Al3As2P (space group Cmc21) by PBEsol (remark: doubtful) => electron effective mass 0.31 m_0
Ta2O5 (space group I4/mmm) by TPSS => calculated minimum vertical band gap 1.735 eV; vs lab value: Ta2O5 (Amm2): band gap 4.0 eV (powder, diffuse reflectance)
cubic CaTiO3 by GW (G₀W₀@PBE) => calculated E_g 3.39 eV; vs lab value: CaTiO3 (perovskite): band gap 3.5 eV (approximate value)
Ba2ZrPbO6 (space group P4/mmm) by PBE => cell parameter a 6.033 Å, cell parameter along the c axis 4.288 Å, crystal density 7.119 g cm⁻³, mean distance to the closest neighbouring atom 2.289 Å
RbGaF4 (space group I-4m2) by PBE => hole effective mass (harmonic mean over directions) 4.711 m_0
ordered In0.5Al0.5P0.5As0.5 (space group Pmm2) by GW (G₀W₀@PBEsol) => calculated minimum vertical band gap 1.476 eV
HfWO5 (space group C2), +1.2% (100) biaxial strain by HSE06@PBE => calculated E_g 4.19 eV
Cu3Co (space group P4/mmm) by PBEsol => ΔH_f 0.18 eV atom⁻¹
Y5ScTa2O14 (space group C2/m) by SevenNet-l3i5 (machine-learned potential) (remark: without LO-TO splitting) => top zone-centre optical mode 916 cm-1
lanarkite-type Pb2MoO5, ε = +3% along [100], all other strain components zero by HSE06@PBE => calculated minimum vertical band gap 4.244 eV
Sc5AlN6 (space group P-6m2) by WC => hole effective mass (harmonic mean over directions) 0.351 m_0
TaTi3N4 (space group Pmm2) by PBEsol => ΔH_f -1.54 eV atom⁻¹
ordered W0.5Mo0.5N (space group C2/m) by PBE => ΔH_f -0.31 eV atom⁻¹
Mn3TeO6 (space group R3) by MACE-MPA-0 (machine-learned potential) (remark: without LO-TO splitting) => top zone-centre optical mode 620 cm-1
InGa2As2Sb (space group P3m1) by PBEsol => cell parameter a 4.201 Å, cell parameter along the c axis 10.41 Å, crystal density 5.489 g cm⁻³, mean distance to the closest neighbouring atom 2.543 Å, minimum first-shell coordination distance d_min of Ga 2.467 Å, first-shell Ga bond distance (max.) 2.645 Å
BaHgO2 (space group R-3m), uniaxial strain ε = +0.8% along [1-100] by LDA => atomic volume 22.0 Å³ per atom; vs lab value: unstrained BaHgO2 (P6322): volume 20.59 Å³/atom (diffraction)